Simulation summary

Crystal, Symmetry, Case, expt., Functional, Remark, Result
LaB4C2, Amm2, "neutral vacancy on the boron sublattice (V_B) (5-fold site), relative to the pure elements, supercell of 28 atoms", -, PET-OMat-S (machine-learned potential), -, formation energy 0.64 eV
Fe2CoNi2 intermetallic, Imm2, -, -, EAM (force field), -, Debye temperature (elastic) 371.6 K
platinum sulfide (PtS2), P-3m1, "sheet, N = 4 layers", -, PBE+D3(BJ), -, EA 4.89 eV
Ni3Sn3Bi intermetallic, Cm, "copper substitutional on nickel (Cu_Ni) (next to 1 Bi, 3 Ni and 6 Sn), 16.7% Cu-doped", -, DFT (r2SCAN), -, density of states within about 0.4 eV of the Fermi energy 0.406 states/eV per atom
indium gallium oxide (InGaO3), P6_3/mmc, "zinc substitutional on gallium (Zn_Ga), site fraction 1/6", -, DFT (PBE), -, energy of substitution 2.71 eV
CaFCl, P6_3/mmc, "(11-20) slab, film thickness 9.8 Å", -, HSE06@PBE, -, E_vac − E_VBM 7.58 eV
chalcostibite CuSbS2, Pnma, -, "formation enthalpy -127 kJ/mol (at 298 K, by electromotive force measurements)", PW91, -, formation energy per atom -0.26 eV per atom
thortveitite-type In2Si2O7, -, "neutral antisite silicon on the indium sublattice (Si_In), relative to the pure elements, supercell of 33 atoms", -, PBE+D3(BJ), doubtful: it includes the strain energy of another functional's geometry, formation energy 0.17 eV
titanium nickel cadmium silicide (Ti3Ni3Cd2Si), Amm2, -, -, MACE-MPA-0 (machine-learned potential), -, bulk elastic modulus 118 GPa
CsCl-type LuAu, -, "(110) slab, film thickness 7.4 Å", -, DFT (PBEsol), -, surface energy 1.21 J/m^2
WMo3Se4Te4, P-6m2, -, -, r²SCAN+rVV10, -, calculated energy gap between occupied and unoccupied states 0.033 eV
tantalum titanium carbide (Ta3TiC4), Pmmm, "neutral vacancy on the tantalum sublattice (V_Ta) (site 1 of 2), supercell size: 32 atoms", -, DFT (PBE), -, density of states within about 0.4 eV of the Fermi energy 0.271 states/eV per atom
hafnium titanium selenide (Hf2TiSe6), C2/m, "sheet, N = 2 layers", -, PBE+D3(BJ), -, WF 5.30 eV
CdI2-type MgI2, -, -, -, DFT (LDA), -, calculated band gap 3.29 eV
BaAu5 intermetallic, P6/mmm, "calcium substitutional on barium (Ca_Ba), site fraction 1/6", -, DFT (PBEsol), -, energy of substitution 0.25 eV
barium titanium oxide (Ba2Ti6O13), C2/m, -, -, DFT (r2SCAN), doubtful, density of states within about 0.4 eV of the Fermi energy 0.271 states/eV per atom
Hf3S4Se2, P-3m1, "neutral H interstitial, 36-atom cell, from the pure elements", -, AM05, doubtful: it includes the strain energy of another functional's geometry, formation energy 0.75 eV
In4Sb3As, P-43m, "neutral vacancy on the antimony sublattice (V_Sb), relative to the pure elements, supercell of 32 atoms", -, PET-OMat-S (machine-learned potential), -, formation energy 1.99 eV
Ti6CN5, P2/m, -, -, BLYP, doubtful: it includes the strain energy of another functional's geometry, formation energy per atom -1.78 eV per atom
sodium platinum hydride (Na2PtH6), Fm-3m, "(110) slab, film thickness 10.2 Å", -, DFT (r2SCAN), -, surface energy 0.31 J/m^2
Ag6InSn intermetallic, P4/mmm, "lead substitutional on indium (Pb_In), site fraction 1/4", -, WC, "doubtful: the k-mesh, or the interpolation on it, may be too coarse", density of states within about 0.4 eV of the Fermi energy 0.263 states/eV per atom
iridium nickel silicide (IrNiSi2), Pmn2_1, "(100) slab, film thickness 3.5 Å", -, DFT (LDA), doubtful: it includes the strain energy of another functional's geometry, surface energy 2.07 J/m^2
CsCl-type LiAg, Pm-3m, "(110) surface, 4.4 Å film", -, PBE+D3, -, calculated band gap 0.00 eV
GaAl5P4Sb2, P1, -, -, DFT (r2SCAN), -, lattice parameter a 4.018 Å; length of lattice vector b 6.630 Å; unit-cell parameter c 10.64 Å
AlSb, F-43m, "(110) surface, 6.5 Å film", work function 4.86 eV ((110) face), DFT (r2SCAN), -, WF 5.08 eV
wurtzite InP, -, "(10-10) slab, film thickness 14.2 Å", InP (phase not stated): ionisation energy 5.69 eV (photothreshold), HSE06@PBE, -, E_vac − E_VBM 5.49 eV
titanium molybdenum nitride (TiMoN2), P-3m1, "(10-10) slab, film thickness 7.3 Å", -, PET-OMat-S (machine-learned potential), -, surface energy 1.67 J/m^2
SnPtSSe3, Pm, "sheet, N = 2 layers", -, rev-vdW-DF2, -, nearest-neighbor distance averaged over all atoms 2.514 Å; separation of the outermost nuclei along the surface normal 8.590 Å; mean layer spacing 5.548 Å
molybdenum nickel silicide (MoNiSi), F-43m, "(110) slab, film thickness 9.8 Å", -, DFT (PBEsol), -, WF 4.84 eV
vanadium niobium selenide (VNbSe4), Cmmm, "(100) slab, film thickness 13.0 Å", -, DFT (LDA), doubtful: it includes the strain energy of another functional's geometry, surface energy 0.60 J/m^2
alpha-TiPt, -, "(001) slab, film thickness 9.6 Å", -, DFT (r2SCAN), -, WF 3.93 eV
scandium gallium magnesium oxide (ScGaMgO4), R3m, "(11-20) slab, film thickness 6.7 Å", -, DFT (PBEsol), -, EA 2.68 eV